{"formula": "fluorite-type PtAl₂", "case": "(110)-plane biaxial strain: +4.5%, cell clamped out of plane", "xc": "MEAM (force field)", "strain energy [meV atom⁻¹]": 54.65, "mean biaxial stress (tension positive) [GPa]": 9.428}
{"formula": "Hg₃STe₂", "sg": "I-4m2", "xc": "Stillinger-Weber (force field)", "lowest zone-centre optic mode frequency (negative when imaginary) [1/cm]": 46.04}
{"formula": "purple gold (AuAl₂)", "case": "at 10 GPa", "xc": "PBEsol", "λ": 0.306, "electronic mean free path at T = 300 K [nm]": 20.34}
{"formula": "TiIrAl", "sg": "I4mm", "xc": "PBE", "E_f [eV/atom]": -0.73}
{"formula": "LiIn₂Ge", "sg": "Fm-3m", "xc": "PBEsol", "lowest zone-centre optic mode frequency (negative when imaginary) [1/cm]": 84.13}
{"formula": "Ti₂PtAl", "sg": "I4/mmm", "xc": "r2SCAN", "DOS near EF (about ±0.2 eV) [states/eV per atom]": 1.113, "⟨vF⟩ [10⁵ m/s]": 3.594, "Drude plasma energy ħω_p averaged over directions [eV]": 5.592, "ħω_p,ab [eV]": 5.967, "ωp ∥ c [eV]": 4.755, "ρ0λ averaged over transport directions [10⁻¹⁶ Ω m²]": 6.822}
{"formula": "hexagonal close-packed Os", "case": "at 6 GPa", "xc": "r2SCAN", "basal-plane resistivity due to electron-phonon scattering at 300 K [micro-ohm cm]": 7.965, "phonon-limited electrical resistivity ρc at 300 K [micro-ohm cm]": 5.307, "λ": 0.421, "electronic mean free path at T = 300 K [nm]": 8.802, "experiment": "Os (P63/mmc) at ambient pressure: electron–phonon coupling constant = 0.39 (empirical, from tunnelling, Tc and specific heat); Os (hexagonal close packed, P63/mmc) at ambient pressure: resistivity = 9.5 μΩ cm (293 K); Os (hexagonal, P63/mmc) at ambient pressure: resistivity = 9.5 μΩ cm (298 K)"}
{"formula": "GaAl₃N₄", "sg": "P3m1", "xc": "HSE06@PBE", "calculated Eg (direct) [eV]": 4.720, "experiment": "GaAl3N4 (alloy, P63mc): band gap = 5.2 eV (film, doped, 295 K, photoluminescence)"}
{"formula": "ZnO", "sg": "F-43m", "case": "-3% biaxial strain in the (111) plane", "xc": "HSE06@PBE", "calculated electronic band gap [eV]": 2.46, "experiment": "unstrained ZnO (zinc blende, F-43m): band gap = 3.27 eV"}
{"formula": "bcc Mo", "xc": "r2SCAN", "resistivity ρ at 300 K [micro-ohm cm]": 5.4, "experiment": "resistivity = 5.2 μΩ cm (bulk)"}
{"formula": "MgZnO₂", "sg": "P-4m2", "case": "(100)-plane biaxial strain: +1.6%, cell clamped out of plane", "xc": "r2SCAN", "electron effective mass [m₀]": 0.29}
{"formula": "NiCu2Al", "sg": "F-43m", "xc": "r2SCAN", "remark": "without LO-TO splitting", "highest-frequency Γ mode without LO–TO splitting [1/cm]": 319}